formula; space group; system; method; remark; result; measured
2H beta-GaSe; -; isolated sheet, 2-layer stack; r²SCAN+D3(BJ); -; electron affinity 3.65 eV; GaSe (phase not stated): electron affinity 3.35 eV
double perovskite LiLa2TaO6; -; -; PBEsol; -; "lattice constant a 5.584 Å; lattice constant b 5.759 Å; lattice constant c 9.645 Å; density 7.339 g/cm³; mean distance to the nearest neighbour 2.079 Å; β of the conventional cell 125.0 °"; a = 5.621, b = 5.776 Å (powder X-ray diffraction, on the paper's own axes)
Ta2Si; I4/mcm; neutral Ta vacancy, 24-atom cell, Ta-rich; r2SCAN; -; formation energy 3.18 eV; -
TiSnS4; P2/m; isolated sheet, 1 monolayer; LDA; -; calculated band gap 0.00 eV; -
Hf4CN2; I-4m2; oxygen incorporated on the nitrogen sublattice (O_N) (site 1 of 2), on 1 of 10 sublattice sites; PBEsol; -; substitution energy -1.50 eV; -
ferroelectric LiTaO3; R3c; (11-20) surface, 10.3 Å film; PBE; doubtful: it includes the strain energy of another functional's geometry; surface energy 1.13 J/m²; -
GaAlAs2; Pmn21; -; PBEsol+D3(BJ); -; formation energy -0.31 eV per atom; -
BeGePAs(11-20) surface; R3m; 9.5-Å-thick slab; r2SCAN; -; electron affinity 5.01 eV; -
VCr2O6; P42/mnm; Bi substituting for V, 1 in 4; LDA+U; -; "net spin moment of the cell 20 μB; largest spin moment on one atom 2.613 μB"; -
BaCd2P2; P-3m1; -; r2SCAN; -; "lattice constant a 4.426 Å; lattice constant c 7.601 Å; density 5.461 g/cm³; mean distance to the nearest neighbour 2.789 Å; shortest distance between two atoms 2.670 Å"; a = 4.402 Å (powder, Guinier X-ray diffraction)
Ti3Sn(001) surface; Cmcm; 9.5-Å-thick slab; PET-OMAD-S (machine-learned potential); -; surface energy 1.65 J/m²; -
In2Te5; Cmc21; -; LDA; doubtful; hole mass (harmonic mean over directions) 0.299 m_e; -
InGaAl2O6; R3; Sn substituting for Al (site 2 of 2), 1 in 8; SevenNet-0 (machine-learned potential); -; substitution energy 4.64 eV; -
RuWO5; Amm2; (010) surface, 7.8 Å film; PBEsol; -; surface energy 0.76 J/m²; -
HfNbC2; P3m1; N substituting for C, 1 in 18; PBE; -; "lattice constant a 3.197 Å; lattice constant c 5.335 Å; mean distance from the doped site to its 8 nearest neighbours 2.375 Å; change in volume per atom -0.279 %"; -
CoNiSi2(110) surface; Pmm2; 8.6-Å-thick slab; LDA; doubtful: it includes the strain energy of another functional's geometry; surface energy 1.74 J/m²; -
Sn3PtSe8; P-3m1; neutral missing selenium atom (V_Se) (site 3 of 4), calculated in a cell of 36 atoms; PBE; doubtful; "net spin moment of the cell 0.331 μB; largest spin moment on one atom 0.050 μB"; -
PbZrS3(010) surface; Pnma; 5.6-Å-thick slab; HSE06@PBE; -; ionization potential 6.03 eV; -
V2CSi; R-3m; -; PBEsol; -; "lattice constant a 2.865 Å; lattice constant c 19.00 Å; density 5.237 g/cm³; mean distance to the nearest neighbour 2.154 Å; shortest distance between two atoms 1.991 Å"; -
YAl2Ge2; P-3m1; neutral aluminum-on-yttrium antisite defect (Al_Y), 30-atom cell, chemical potentials of the pure elements; PBEsol; -; formation energy 2.87 eV; -
CeZr3O8; Pm-3m; -; PBE; -; bulk modulus 218 GPa; -
In2GaAl2P5; R3m; -; HSE06+D3(BJ); -; calculated band gap 2.02 eV; -
WS2; P63/mmc; isolated sheet, 2-layer stack; HSE06@PBE; -; calculated smallest direct gap 2.418 eV; WS2 (P63/mmc): smallest direct gap 1.97 eV (roughly, as the A exciton's energy, at an unstated temperature, by spectroscopic ellipsometry, on exfoliated multilayer flakes)
Mg3ZnIn2; Amm2; -; PBE; -; "density of states within about 0.4 eV of the Fermi level 0.394 states/eV per atom; energy of mixing from MgIn and MgZn in the P-6m2 structure 5.618 meV/atom"; -
LiAuSn; P63/mmc; -; PBE; -; volume 19.9 Å³ per atom; volume 19.01 Å³/atom (diffraction)
Ge2BiSb3Te8; P1; neutral interstitial copper atom (Cu_i), 28-atom cell, chemical potentials of the pure elements; PBEsol; -; formation energy 0.47 eV; -
Al2S3; R-3c; -; PBEsol; -; formation energy -1.11 eV per atom; Al2S3 (P61): formation enthalpy -724 kJ/mol (single crystal, 298 K)
InGa2PAs2(100) surface; Imm2; 4.0-Å-thick slab; PBEsol; -; ionization potential 5.25 eV; -
Pd3P2S8; P-3m1; isolated sheet, 3-layer stack; HSE06@PBE; -; ionization potential 7.14 eV; -
Zr3TiN4; P4/mmm; hafnium incorporated on the zirconium sublattice (Hf_Zr) (site 1 of 2), +0.75% biaxial strain in the (001) plane, 1/12 doping; r²SCAN+SOC; -; density of states within about 0.4 eV of the Fermi level 0.382 states/eV per atom; -
TiSSe; P3m1; isolated sheet, 3-layer stack; LDA; doubtful; work function 5.65 eV; -
rutile CrO2; P42/mnm; (100) surface, 8.8 Å film; LDA; -; net magnetic moment 0.67 μB per atom; -